First-principles data

At the LDA level, a (010)-oriented AlGaAs₂ surface (Cm) (11.9 Å slab) shows a calculated band gap of 1.28 eV.

At the PBEsol level, Y₂MgSe₄ (Fd3̄m) shows a formation energy of -1.70 eV per atom.

According to PET-OMat-S (machine-learned potential), Ge incorporated on the Ga sublattice in InGaO₃ (R3c) (sublattice concentration 1/8) has a substitution energy of 1.21 eV.

At the PBE+D3(BJ) level, a sheet of HfPtS2Se2 (Pm) (2 layers) (remark: doubtful) shows an electron affinity of 4.67 eV.

According to PBE, Cd substituting for Zn (site 1 of 4) in Hg2Zn2S3Se (P3m1) (1 in 12) has a lattice constant a of 4.090 Å, a lattice constant c of 27.11 Å, a mean distance from the doped site to its 4 nearest neighbours of 2.621 Å and a change in volume per atom of 0.993 %.

According to rev-vdW-DF2, a two-dimensional crystal of ZnCl₂ (R3̄m) (1-layer slab) has a cleavage energy of 0.21 J/m².

According to MACE-MPA-0 (machine-learned potential), Zn incorporated on the Ag sublattice in LaAgPbSb (P4/nmm) (sublattice concentration 1/8) has a substitution energy of -0.12 eV.

According to PBEsol, a (112̄0)-oriented MgCu₃ surface (R3̄m) (4.1 Å slab) has a density of states within about 0.2 eV of the Fermi level of 0.363 states/eV per atom.

At the PBE level, neutral interstitial S in TiS₂ (I4₁/amd) (sulfur-rich, 24 atoms/cell) (remark: doubtful: it includes the strain energy of another functional's geometry) shows a formation energy of 1.77 eV.

According to PBE, Pb incorporated on the Li sublattice in elpasolite Na₂LiAlH₆ (sublattice concentration 1/4) (remark: doubtful) has a net spin moment of the cell of 0.401 μB and a largest spin moment on one atom of 0.026 μB.

At the PBE level, a (100)-oriented BaLi₂GeS₄ surface (I4̄2m) (10.0 Å slab) shows a calculated smallest direct gap of 2.265 eV. As measured, bulk BaLi2GeS4 (I-42m) has a band gap of 3.66 eV (powder).

According to SevenNet-0+D3(BJ) (machine-learned potential), a neutral Y vacancy (site 2 of 2) in Sc4Y3N7 (C2/m) (42-atom cell, from the pure elements) has a formation energy of 6.83 eV.

According to r²SCAN+D3(BJ), a two-dimensional crystal of LaYO₂I₂ (Imma) (2-layer) has an electron affinity of 2.59 eV.

According to PBEsol, a neutral Si-site vacancy (site 1 of 3) in SiGe (P3m1) (+1.5% biaxial strain in the (0001) plane (cubic {111}), 24-atom supercell) has a mean outward shift of the defect site's first shell of neighbours of -0.137 Å and a largest shift of a host atom of 0.434 Å.

At the PBE+D3(BJ) level, a neutral S vacancy (next to 2 Nb and 1 Sn) in NbSnS4 (P2/m) (24-atom cell, from the pure elements) shows a formation energy of 1.50 eV.

According to PBEsol, a (100)-oriented Ga₂AlSbAs₂ surface (Imm2) (8.3 Å slab) has a surface energy of 0.65 J/m².

According to PBE, a neutral Si-site vacancy (site 5 of 5) in Co₄NiSi₁₀ (P1̄) (pure-element reservoirs, 30-atom supercell) has a formation energy of 2.18 eV.

At the MACE-MPA-0 (machine-learned potential) level, a neutral Te-site vacancy (next to 3 Ge and 3 Sc) in Sc₂Ge₂Te₅ (P3̄m1) (pure-element reservoirs, 36-atom supercell) (remark: doubtful: it includes the strain energy of another functional's geometry) shows a formation energy of 2.17 eV.

According to LDA, Pb substituting for Bi in BiTaS4 (P-6m2) (1 in 4) (remark: doubtful: it includes the strain energy of another functional's geometry) has a substitution energy of 0.24 eV.

At the HSE06@PBE level, a (0001)-oriented Y₂O₃ surface (R3̄c) (7.6 Å slab) shows a calculated smallest direct gap of 4.360 eV. Measurements on bulk Y2O3 (Ia-3) find a band gap of 5.5 eV.

According to HSE06@PBE, a sheet of PbBr2 (Cmce) (2 layers) has a calculated smallest direct gap of 3.626 eV. Experimentally, bulk PbBr2 (Pnma) has an optical gap of 3.93 eV (8 K, two-photon excitation spectroscopy).

According to revPBE+D3(BJ), Cl incorporated on the O sublattice (site 4 of 6) in Mg₃GaAlO₆ (R3m) (sublattice concentration 1/24) (remark: doubtful) has a net spin moment of the cell of 0.125 μB and a largest spin moment on one atom of 0.012 μB.

At the PBE level, a (110)-oriented Li₃Sb surface (Fm3̄m) (18.5 Å slab) shows a calculated band gap of 0.89 eV. As measured, bulk Li3Sb (β, Fm-3m) has a band gap of 1.25 eV.

At the GFN1-xTB (tight binding) level, In incorporated on the Pt sublattice in 1T-PtSe₂ (1-in-9 doping, with +2.4% equibiaxial strain parallel to (0001)) shows a density of states within about 0.4 eV of the Fermi level of 0.319 states/eV per atom.